ZnPS₃ [C2/m], sheet, 3 layers thick by HSE06@PBE -> ionization potential 6.70 eV
alpha-germanium selenide, sheet, 3 layers thick by rev-vdW-DF2 -> ionization potential 4.72 eV [expt.: GeSe (orthorhombic (GeS-type, Pnma)): ionisation energy 5.47 eV (photoemission)]